[MACE-MPA-0 (machine-learned potential)] MgZr3O (space group Pm-3m): volume = 18.5 Å³/atom
[PET-MAD-S 1.6 (machine-learned potential)] Nb2W3Mo4 (space group P-3m1), +1% biaxial strain in the (0001) plane: volume = 16.4 Å³/atom
[MACE-MPA-0 (machine-learned potential)] Ti3Al5 (space group No. 42): volume = 16.5 Å³/atom
[DFT-LDA] Sr4Au4BiSb3 (space group No. 215): volume = 27.6 Å³/atom
[HSE] LiLu2NbO6 (space group No. 146): volume = 12.9 Å³/atom
[r²SCAN] LiAg2SbS4 (space group I-4), -0.5% uniaxial strain along [110]: volume = 23.3 Å³/atom
[LAK] Hf4CB3 (space group No. 123): volume = 13.9 Å³/atom
[r²SCAN] BaAuZnGe2 (space group I4mm): volume = 22.5 Å³/atom
[r²SCAN] La3CuSnSe7 (space group No. 173): volume = 26.7 Å³/atom
[PBEsol+D4+SOC] RbK4CuSb2 (space group R-3m): volume = 34.6 Å³/atom
[r²SCAN] ScGaAl2N4 (space group No. 156), -1.5% uniaxial strain along [0001]: volume = 11.6 Å³/atom
[r²SCAN] zinc-blende mercuric selenide (space group No. 216), +2% biaxial strain in the (110) plane: volume = 30.1 Å³/atom; vs lab value: unstrained HgSe (F-43m): volume 27.98 Å³/atom (diffraction)
[WC] HfTaNbSi6 (space group P2): volume = 14.9 Å³/atom
[r2SCAN+SOC] YAuAl2 (space group No. 63): volume = 19.2 Å³/atom
[r2SCAN+D3(BJ)-ATM] Mg2HgO3 (space group No. 166): volume = 11.7 Å³/atom
[r²SCAN] Sn4PbS2Se3 (space group No. 44), at 2 GPa: volume = 25.7 Å³/atom
[MS1] nickel trifluoride (NiF3) (space group No. 221): volume = 12.9 Å³/atom
[DFT-LDA] CuAl2 (space group Immm): volume = 13.8 Å³/atom; vs lab value: CuAl2 (I4/mcm): volume 14.96 Å³/atom (diffraction)
[HSE] W2Mo2SiGe7 (space group I4mm): volume = 14.7 Å³/atom
[optB88-vdW] BaCaAs2 (space group No. 187): volume = 31.6 Å³/atom
[DFT-LDA] Pb2CdSn3Te6 (space group C2/m): volume = 30.6 Å³/atom
[r2SCAN+rVV10] cobalt monoboride (CoB) (space group No. 62): volume = 7.5 Å³/atom; vs lab value: volume 7.86 Å³/atom (diffraction)
[r²SCAN] PdHgF6 (space group No. 148): volume = 13.9 Å³/atom
[GGA-PBEsol] ScSb2Se4Br (space group No. 12): volume = 25.6 Å³/atom
[PET-OMat-S (machine-learned potential)] chalcopyrite zinc silicon phosphide: volume = 19.3 Å³/atom
[GGA-PBEsol] Si5C (space group No. 187), -3% uniaxial strain along [1-100]: volume = 16.2 Å³/atom
[r²SCAN] HfNbAg (space group No. 129): volume = 18.8 Å³/atom
[vdW-DF3-opt2] niobium oxide triiodide (NbOI3) (space group No. 12): volume = 30.8 Å³/atom
[r2SCAN+D4] Cd4SeTe3 (space group Pmm2): volume = 33.1 Å³/atom
[PET-OMat-S+D3(BJ) (machine-learned potential)] Ag2ZnSiSe2S2 (space group Pc): volume = 22.0 Å³/atom
[r2SCAN+D3(BJ)] Al2In2PAsSb2 (space group No. 42): volume = 27.6 Å³/atom
[PET-OMat-S (machine-learned potential)] BaCaCuGa (space group No. 160): volume = 32.5 Å³/atom